Computed values

[SevenNet-0 (machine-learned potential)] cubic Mg6O8Ti (space group Fm-3m, cubic), +1.5% strain along the [001] axis, no transverse cell relaxation: lowest zone-center optical phonon frequency (negative if imaginary) = 149.7 cm-1
[DFT-r2SCAN] Mn2PtGe (space group P4/mmm), -3.6% uniaxial strain along [100], other dimensions held: theoretical band-gap energy = 0.00 eV
[DFT-r2SCAN] tetragonal CdSc2Se4 (space group P-42m, tetragonal), in the CdGa2Se4 lattice: static dielectric constant ε0 = 9.6
[DFT-PBEsol] hexagonal Ag2Al3Sr (space group P6/mmm, hexagonal): density of states N(E) averaged over approximately EF ± 0.4 eV = 0.291 states/eV per atom
[r2SCAN+SOC] orthorhombic Cu2Ir (space group Cmcm, orthorhombic): density of states N(E) averaged over approximately EF ± 0.2 eV = 0.796 states/eV per atom
[DFT (LDA)] HgZn3SSe3 (space group Cm): electron effective mass m* = 0.07 m_e
[DFT-PBEsol] V3Ga (space group Pm-3n), on the lattice of Nb3Ga: net magnetization = 0.46 Bohr magnetons per atom
[DFT-r2SCAN] Pb4GeTe5 (space group I4/mmm): orientationally averaged effective hole mass (harmonic average) = 0.108 m_e
[DFT-PBEsol] trigonal Ga2InSb2 (space group P-3m1, trigonal): density of states N(E) averaged over approximately EF ± 0.2 eV = 0.384 states/eV per atom, intraband plasma frequency ωp (isotropic average) = 5.141 eV, in-plane Drude plasma frequency = 5.403 eV, free-carrier plasma energy in the c direction = 4.573 eV, ⟨ρλ⟩ (orientational average) = 16.54 10⁻¹⁶ Ω m², basal-plane ρλ = 14.96 10⁻¹⁶ Ω m²
[DFT-PBEsol] tetragonal F5Rb4Tl (space group I4, tetragonal): static dielectric constant ε0 = 11.9
[N12] rhombohedral F6GaRh (space group R-3, rhombohedral) (remark: doubtful: it includes the strain energy of another functional's geometry): formation energy from the elements = -2.15 eV atom⁻¹
[MACE-MPA-0 (machine-learned potential)] monoclinic SSc2Se3Y2 (space group Pm, monoclinic): B0 = 81 GPa
[DFT-HSE06] cubic AlPtV6 (space group Pm-3, cubic): formation energy from the elements = -0.39 eV atom⁻¹
[DFT-PBEsol] TiNb2Mo3 (space group Cmm2): volume per atom = 16.1 Å³ per atom
[DFT-r2SCAN] TiPdSi (space group F-43m): isotropic shear modulus μ (Hill approximation) = 63.47 GPa, polycrystalline Young's modulus (Hill) = 167.9 GPa, elastic modulus C11 = 210.2 GPa, elastic modulus C12 = 132.2 GPa, elastic modulus C44 = 88.01 GPa
[DFT-r2SCAN] cubic InNbO4 (space group F-43m, cubic) (remark: without LO-TO splitting): maximum zone-center phonon frequency (no LO-TO splitting) = 988 cm-1 [measured: InNbO4 (P2/c): highest zone-centre phonon 817 cm⁻¹ (powder, Raman spectroscopy)]
[MACE-MPA-0 (machine-learned potential)] trigonal O6SSrZr (space group P312, trigonal): formation energy from the elements = -2.28 eV atom⁻¹
[PET-OMat-S+D3(BJ) (machine-learned potential)] NaLi2YP2 (space group P-3m1): formation energy from the elements = -1.01 eV atom⁻¹
[DFT-PBEsol] tetragonal Cu2LiSe4V (space group P-42m, tetragonal): volume per atom = 23.0 Å³ per atom
[DFT-PBEsol] monoclinic NiO6Zn5 (space group C2/m, monoclinic), +4.5% shear, axes [100] and [010]: largest local magnetic moment (spin contribution) = 1.528 Bohr magnetons, ΔE vs. the undeformed cell = 4.257 meV/atom, tangential stress = 3.169 GPa
[M11-L] monoclinic Br2ClI (space group C2/m, monoclinic): theoretical direct band gap = 1.600 eV
[BLYP] hexagonal CInMoTi (space group P-6m2, hexagonal): volume per atom = 15.6 Å³ per atom
[SCAN0] rhombohedral CdS2Te3Zn4 (space group R3m, rhombohedral): theoretical band-gap energy = 2.19 eV
[DFT-PBEsol] tetragonal Au3Zn (space group P4/mmm, tetragonal): basal-plane ρλ = 8.684 10⁻¹⁶ Ω m², ρλ along the c-axis = 9.123 10⁻¹⁶ Ω m²
[DFT-PBEsol] cubic GeLiOsTa (space group F-43m, cubic), in the LiTaOsSi lattice: static dielectric constant ε0 = 34.8
[DFT (LDA)] MgSbAs (space group Pna21): electron effective mass m* = 0.43 m_e
[rVV10] orthorhombic GeS (space group Pnma, orthorhombic): lowest zone-center optical phonon frequency (negative if imaginary) = 41.11 cm-1
[SCAN] hexagonal AlAuHf (space group P-62m, hexagonal) (remark: doubtful: it includes the strain energy of another functional's geometry): formation energy from the elements = -0.86 eV atom⁻¹
[DFT-PBEsol] tetragonal Al6Co4MoW (space group I4/mmm, tetragonal): density of states N(E) averaged over approximately EF ± 0.4 eV = 0.614 states/eV per atom, spin polarisation in the vicinity of the Fermi level = 1.21 %, largest local magnetic moment (spin contribution) = 0.067 Bohr magnetons
[DFT-PBEsol] LaTaO4 (space group Cmc21): lowest zone-center optical phonon frequency (negative if imaginary) = 55.47 cm-1, one-third of the trace of the high-frequency dielectric tensor = 5.158, n∞ (orientational average) = 2.271 [measured: LaTaO4 (monoclinic P21/c): electronic permittivity 4.63 (ceramic, 300 K, infrared reflectivity fit)]
[HSEsol] half-Heusler BiLuPd (space group F-43m, cubic): theoretical band-gap energy = 0.00 eV
[DFT-r2SCAN] orthorhombic Mg2O3Zn (space group Immm, orthorhombic), +1.2% shear, axes [010] and [100]: ΔE vs. the undeformed cell = 0.573 meV/atom, tangential stress = 1.624 GPa